Compound  Symmetry  Case  measured  Method  Result
CrGe2  P6222  -  -  B3LYP  calculated minimum vertical band gap 1.502 eV
rhombohedral BeHgS2  R3m  -  -  ωB97X  calculated minimum vertical band gap 6.451 eV
Cs6AgAuO2  P-6m2  -  -  DFT-HSE06  calculated minimum vertical band gap 2.303 eV
WAlO4  C2/m  -  -  DFT-PBEsol  calculated minimum vertical band gap 1.125 eV
monoclinic ordered InBr2I0.5Cl0.5  Cm  -  -  HSE06+D3  calculated minimum vertical band gap 3.481 eV
orthorhombic B2CaSe4  Cccm  on the lattice of CaB2S4  -  DFT-HSE06  calculated minimum vertical band gap 2.006 eV
orthorhombic AsCs2In  Amm2  -  -  optB88-vdW  calculated minimum vertical band gap 0.234 eV
monoclinic Cl2F4GaTl  C2/m  -  -  TASK  calculated minimum vertical band gap 2.379 eV
monoclinic ordered Sr0.5Ba0.5O2  C2/m  -  -  DFT-HSE06  calculated minimum vertical band gap 4.081 eV
CdAlAsS  R3m  -  -  DFT-HSE06  calculated minimum vertical band gap 2.156 eV
orthorhombic FO2Ta  Imma  -  FO2Ta (perovskite-type with empty A site, Pm-3m): band gap 4.1 eV (powder, diffuse reflectance)  HISS  calculated minimum vertical band gap 4.950 eV
InAl4N5  Imm2  -3% biaxial strain in the (001) plane  Al0.8In0.2N (alloy, P63mc): band gap 4.24 eV (film, along c, 300 K, spectroscopic ellipsometry)  LAK  calculated minimum vertical band gap 3.041 eV
tetragonal BeLiP  P4/nmm  +1.5% uniaxial strain along [001], other dimensions held  -  LDA (VWN)  calculated minimum vertical band gap 1.539 eV
rhombohedral O3ScY  R-3  -  -  DD-PBE0  calculated minimum vertical band gap 6.826 eV
FeRu3Ga12  Amm2  +2.4% biaxial strain in the (001) plane  -  DFT-HSE06  calculated minimum vertical band gap 1.128 eV; energy relative to the unstrained structure 14.27 meV per atom; average in-plane normal stress (+ tensile, − compressive) 5.397 GPa
tetragonal BMg3N3  P4/mmm  started as P4/mmm  -  DFT-PBEsol  calculated minimum vertical band gap 0.401 eV